Calculated properties

When CdBaS₂O₈ (space group R3̄, no. 148) is calculated with MACE-MPA-0 (machine-learned potential), the elastic stiffness constant C44 is 28.62 GPa, the VRH Poisson's ratio is 0.282, the longitudinal wave velocity of the polycrystalline aggregate is 4.183 km s⁻¹, the transverse acoustic velocity vT in polycrystalline form is 2.303 km s⁻¹ and the ΘD (elastic) is 315.2 K.
When Sn₃TiS₆Te₂ (space group P3m1, no. 156) is calculated with rev-vdW-DF2, the near-Fermi-level density of states (DOS, window half-width ≈ 0.4 eV) is 0.331 states/eV per atom.
We ran r2SCAN+rVV10 on ZrHf2TaSi4 (space group Pmmm) (remark: doubtful: it includes the strain energy of another functional's geometry) and found that its heat of formation is -0.4 eV atom⁻¹.
When PdSc₂Sb₃ (space group P4̄m2, no. 115) is calculated with PET-OMat-S (machine-learned potential), the lowest q = 0 optical phonon frequency ν_opt (minus sign if imaginary) is 28.44 1/cm.
When vanadium monoselenide (space group P6₃/mmc, no. 194) (-2% biaxial strain parallel to (0001)) is calculated with r2SCAN+SOC (remark: not the ground state), the net magnetic moment μ is 1.5 μ_B/atom.
We ran LDA on MoCr4Al (space group F-43m) (+1.5% uniaxial strain along [110], other dimensions held) and found that its near-Fermi-level density of states (DOS, window half-width ≈ 0.2 eV) is 0.663 states/eV per atom.
We ran EAM (force field) on Ag₈TaZr (space group C2/m, no. 12) (remark: without LO-TO splitting) and found that its highest-frequency Γ mode without LO–TO splitting is 199 1/cm.
We ran PBEsol on Mn₃P (space group I4̄, no. 82) (-0.8% strain applied along the [001] axis) and found that its calculated bandgap energy is 0.0 eV. In experiments on unstrained Mn3P (I-4), the band gap is 0 eV (a metal, no gap).
We ran optPBE-vdW on Pt₇V (space group Fm3̄m, no. 225) (under 2 GPa pressure) (remark: doubtful) and found that its net magnetic moment μ is 0.2 μ_B/atom.
We ran r2SCAN on Sn₂CuSb₃ (space group Cm, no. 8) (-1% biaxial strain parallel to (001)) and found that its cell volume per atom is 31 A^3/atom.
When ZrK₂Br₅Cl (space group I4mm, no. 107) is calculated with DD-RSH-CAM, the calculated Eg (direct) is 5.389 eV.
When BiNaRb₂ (space group P6₃/mmc, no. 194) is calculated with r2SCAN+D4, the heat of formation is -0.5 eV atom⁻¹.
When CoNi2Se4 (space group C2/m) (+0.5% biaxial strain in the (010) plane) is calculated with PBEsol+DMFT, the largest persistent d-electron local moment in the paramagnet is 0.241 μ_B, the largest instantaneous d-shell moment m_inst is 1.432 μ_B and the quasiparticle mass renormalization is 1.364.
When bismuth niobate (space group C2/c, no. 15) is calculated with r2SCAN, the calculated Eg (direct) is 3.037 eV. When BiNbO4 (P-1) is measured, the band gap is 3.36 eV (powder, diffuse reflectance).
We ran r2SCAN+rVV10 on beta-tin monoselenide (+3% equibiaxial strain in (001), other strain components zero) and found that its average electron effective mass is 0.22 m0.
When C₆H₆N₂O₂ (space group Pna2₁, no. 33) is calculated with PET-OMat-S+D3(BJ) (machine-learned potential), the cell volume per atom is 9 A^3/atom. When it is measured, the volume is 9.22 Å³/atom (100 K, diffraction).
When Al₃InNAs₃ (space group P3m1, no. 156) is calculated with PET-MAD-S 1.6 (machine-learned potential), the cell volume per atom is 21 A^3/atom.
We ran r2SCAN+D3(BJ) on Ti₂WS₂Se₄ (space group P3m1, no. 156) (-3% biaxial strain parallel to (0001)) and found that its perpendicular strain ε⊥ along the (0001) normal is 0.887 %.
When GeClI (space group Pnma, no. 62) is calculated with r2SCAN+rVV10, the heat of formation is -0.7 eV atom⁻¹.
When SrPd2Sn2 (space group P4/nmm) is calculated with PET-MAD-S 1.6 (machine-learned potential) (remark: without LO-TO splitting), the highest-frequency Γ mode without LO–TO splitting is 179 1/cm.
We ran HSE06 on Zn₄NaAs₃ (space group R3̄m, no. 166) (+0.8% strain applied along the [112̄0] axis) and found that its cell volume per atom is 21 A^3/atom. In the lab, unstrained Zn4NaAs3 (R-3m) shows a volume of 20.61 Å³/atom (200 K, diffraction).
When GaZnLa (space group C2/m, no. 12) is calculated with rev-vdW-DF2 (remark: doubtful: it includes the strain energy of another functional's geometry), the total-energy difference E − E_Imm2 is -4.91 meV atom⁻¹.
When PtRhV₄ (space group F4̄3m, no. 216) (+3.6% equibiaxial strain in (001), other strain components zero) is calculated with MS-B86bl, the near-Fermi-level density of states (DOS, window half-width ≈ 0.2 eV) is 0.871 states/eV per atom.
When Ga₂In₅As₂Sb₅ (space group R3m, no. 160) (under 2 GPa pressure) is calculated with PBEsol, the calculated bandgap energy is 0.0 eV.